Compound; Symmetry; System; Theory; Remark; Result; experimental value
hexagonal CuSr; #194; -; HSEsol; -; calculated electronic band gap 0.00 eV; -
γ-MoC; #187; -; HSE03; -; calculated electronic band gap 0.00 eV; MoC (phase not stated): band gap 0 eV (a metal, no gap)
monoclinic HgPb2Te2Cl2; #12; -; r2SCAN; -; "density ρ 6.795 g/cm^3; nearest-neighbor distance averaged over all atoms 2.898 Å; unit cell dimension a 14.48 Å; lattice constant b 4.527 Å; unit cell dimension c 7.983 Å; lattice parameter β (conventional cell) 118.5 degrees"; -
rhombohedral H4MnAs3NS6; #146; biaxially strained by +1.5% in the (0001) plane; BLYP; -; total magnetic moment per atom 0.33 μB/atom; -
monoclinic C3H9ClSi; #11; biaxially strained by +1% in the (100) plane; r²SCAN+D3(BJ); -; V/N 11.0 Å^3/atom; unstrained C3H9ClSi (P21/m): volume 11.72 Å³/atom (157 K, diffraction)
PuRhGa; P-62m; -; HISS; not the ground state; calculated electronic band gap 0.00 eV; -
trigonal Nb2SrO6; #162; -; MN12-L; -; "optical absorption threshold at 10 per micron 4.793 eV; optical reflectance for 589 nm light 12.81 %; index of refraction at 589 nm 2.115; Im(ñ) at 589 nm 0.000; index of refraction at 193 nm 1.977; Im(ñ) at 193 nm 1.250"; -
tetragonal FeScC2; #129; -; PET-OMat-S (machine-learned potential); -; "C44 54.64 GPa; polycrystalline Poisson's ratio ν (Hill average) 0.294; polycrystalline longitudinal sound velocity 7.863 km s⁻¹; aggregate shear-wave velocity V_S 4.245 km s⁻¹; elastic Debye temperature θ_D 650.6 K"; -
rhombohedral OsLiCl6; #148; -; SevenNet-0 (machine-learned potential); -; "modulus of rigidity (Hill average) 7.81 GPa; E_VRH 20.44 GPa; C11 26.02 GPa; C12 11.01 GPa; C13 12.52 GPa; C33 38.95 GPa"; -
C16H8N2; P-1; at 1 GPa; rVV10; without LO-TO splitting; highest phonon wavenumber at q = 0 (without LO–TO splitting) 3136 1/cm; -
rhombohedral Al6InSb7; #146; using the InGa6Sb7 cell parameters; HSE06; -; calculated electronic band gap 1.74 eV; -
InGa3P2Sb2; Cmm2; P1 order; HSE06; -; calculated electronic band gap 0.57 eV; -
hexagonal SnTa4C2As; #187; biaxially strained by +2.4% in the (0001) plane; CHGNet 0.3.0 (machine-learned potential); -; "energy relative to the unstrained structure 3.682 meV per atom; mean in-plane stress σ_∥ (positive = tensile) 1.725 GPa"; -
Cs3RbBr4; Im-3m; -; PET-MAD-S 1.6 (machine-learned potential); -; bulk modulus B 14 GPa; -
Hf5ZrAlAs2; Amm2; -; HSE06; -; calculated electronic band gap 0.00 eV; -
tetragonal CrLaCl2F4; #139; biaxially strained by +1% in the (001) plane; PBEsol; -; "unit cell dimension a 5.986 Å; unit cell dimension c 10.18 Å; density ρ 3.076 g/cm^3; nearest-neighbor distance averaged over all atoms 2.067 Å; shortest Cl–X distance (X in the first shell) 2.314 Å; longest Cl–X distance (X = first-shell neighbor) 2.314 Å"; -
SiCP2; Pmn21; -; HSE06+D3(BJ); doubtful; calculated direct gap E_g,dir 0.398 eV; -
orthorhombic Co2YCaSi; #44; -; MACE-MPA-0 (machine-learned potential); doubtful: it relaxed to a cell whose proportions differ from the given one's by over 8%; V/N 17.8 Å^3/atom; -
URhGa5; P4/mmm; +1.6% uniaxial strain along [100]; optB86b-vdW; -; DOS near E_F (about ±0.2 eV) 0.631 states/eV per atom; -
cubic Re2V; #227; -; LDA (VWN); -; "DOS near E_F (about ±0.2 eV) 1.575 states/eV per atom; spin polarization P close to the Fermi level 0.44 %; largest on-site spin moment 0.256 μB"; -
tetragonal AlGaFe; #131; -; PBEsol; not the ground state; "C13 105.6 GPa; C33 310.0 GPa; C44 66.66 GPa; largest on-site spin moment 0.877 μB; polycrystalline Poisson's ratio ν (Hill average) 0.269; polycrystalline longitudinal sound velocity 6.151 km s⁻¹"; -
monoclinic BiAs2ScSe2Te4; #6; -; HSE06; -; calculated direct gap E_g,dir 0.771 eV; -
rhombohedral CoAuS2; #166; -; MACE-MPA-0 (machine-learned potential); -; "modulus of rigidity (Hill average) 30.18 GPa; E_VRH 81.59 GPa; C11 108.8 GPa; C12 49.89 GPa; C13 83.54 GPa; C33 284.8 GPa"; -
Hg3Zn2S5; Cm; -; PBEsol; doubtful: the gap is so narrow that the bands may be inverted; harmonic mean of the directional hole effective masses 0.107 m_e; -
HfZrSe4; P2/m; -; OFR2; -; calculated direct gap E_g,dir 0.716 eV; -
orthorhombic MgSiB4; #65; -; TM; doubtful: it includes the strain energy of another functional's geometry; ΔE_f 0.09 eV/atom; -
orthorhombic RbCs3OBr2; #71; -; PBEsol; -; bulk modulus B 13 GPa; -
InNiF6; R-3; spins alternating (10-11) planes; r2SCAN; -; calculated electronic band gap 0.00 eV; -
monoclinic CH7P7S4; #7; -; EV93; -; harmonic mean of the directional hole effective masses 2.937 m_e; -
orthorhombic InGaPAs; #25; -; HSE06; -; V/N 24.2 Å^3/atom; -
monoclinic In2MgSe2Te2; #5; biaxially strained by -3.6% in the (001) plane; HSE06; -; "longest Se–X distance (X = first-shell neighbor) 2.605 Å; lattice strain perpendicular to the (001) planes 2.828 %"; -
monoclinic Ni8Pt2Co; #12; biaxially strained by +1% in the (010) plane; HISS; -; total magnetic moment per atom 0.85 μB/atom; -